First-principles data

α-MoCl3 [C2/m], -3.6% biaxial strain in the (001) plane by HSE06@PBE → calculated bandgap 2.63 eV
LiYNCl [R3m] by GW (G₀W₀@PBE) → calculated bandgap 4.75 eV
CsNaPb2Br6 [P4/mmm] by HSE06@PBE → calculated bandgap 2.15 eV
Cs4PbSnSe6 [Cm] by DFT-PBE → calculated bandgap 1.09 eV
CdZnGa4O8 [C2/m], +1% biaxial strain in the (001) plane by HSE06@PBE → calculated bandgap 2.27 eV
HfTiSe4 [C2/m], -2.25% biaxial strain in the (001) plane by PBE+D3(BJ) → calculated bandgap 0.00 eV
K2PO3F [Pnma], +2.4% uniaxial strain along [100] by HSE06@PBE → calculated bandgap 6.39 eV
Pb2ZrTiO6 [P4mm] by DFT-PBEsol → calculated bandgap 2.37 eV
ScRu2 [P63/mmc], +2.25% biaxial strain in the (10-10) plane by DFT-PBEsol → calculated bandgap 0.00 eV; vs expt.: unstrained ScRu2 (C14, P63/mmc): band gap 0 eV (a metal, no gap)
Na3PS2Se2 [P21] by HSEsol → calculated bandgap 2.42 eV
KIO3 [P1] by HSE06@PBE → calculated bandgap 4.01 eV; vs expt.: optical gap 4.02 eV (single crystal, 298 K, optical absorption edge)
Nb3MoS8 [Pmm2], +1% uniaxial strain along [001] by GFN1-xTB (tight binding) (remark: doubtful: it relaxed to a cell whose proportions differ from the given one's by over 8%) → calculated bandgap 0.00 eV
Al7As3PSb3 [P1] by PBE0@PBE → calculated bandgap 2.51 eV
InGaAl2O6 [Cm], -2% uniaxial strain along [100] by HSE06@PBE → calculated bandgap 3.89 eV
marcasite-type RuP2 by DFT-PBEsol → calculated bandgap 0.46 eV; vs expt.: band gap 0.8 eV (298 K, handbook value)
YTlGe [Cmcm] by LDA+SOC → calculated bandgap 0.00 eV
CaSiO3 [R-3c] by HSE06@PBE → calculated bandgap 5.66 eV
Hf2TiO6 [I4/mmm], at 4 GPa by DFT (r2SCAN) → calculated bandgap 1.86 eV
TiMo7 [Im-3m] by DFT-PBE → calculated bandgap 0.00 eV
GeSb2Se4 [I-4m2] by RPBE → calculated bandgap 0.00 eV
GeSiO4 [P21], +1.5% biaxial strain in the (001) plane by B3LYP → calculated bandgap 6.05 eV
InAlO3 [R3c], +4.5% biaxial strain in the (11-20) plane by MS2 → calculated bandgap 2.41 eV
Sc3Ga5BAl3N12 [P31m], -1% biaxial strain in the (10-10) plane by PBE0 → calculated bandgap 4.23 eV
W5Ir [Cmmm], at 7.5 GPa by RPBE → calculated bandgap 0.00 eV
CdZnTe2 [P3m1], +1.5% biaxial strain in the (0001) plane by hybrid DFT (HSE06) → calculated bandgap 1.66 eV
NbTaGe2 [Pmm2] by DFT-PBE → calculated bandgap 0.00 eV
Li4TaBiV2O12 [R3], +0.8% biaxial strain in the (0001) plane by r2SCANh → calculated bandgap 2.47 eV
Na3LiS4 [P-3m1], -1.2% biaxial strain in the (0001) plane by HSE06@PBE → calculated bandgap 2.32 eV
Zr4Se4TeS3, sheet by hybrid DFT (HSE06) → calculated bandgap 0.97 eV
rutile (TiO2), -3% biaxial strain in the (001) plane by GFN1-xTB (tight binding) → calculated bandgap 1.40 eV; vs expt.: unstrained TiO2 (rutile, P42/mnm): band gap 3.05 eV
TiP2S6 [Fdd2] by r2SCANh → calculated bandgap 2.31 eV
ScAlN2 [P4/mmm], +4.5% shear strain between [100] and [001] by GW (G₀W₀@PBE) → calculated bandgap 1.65 eV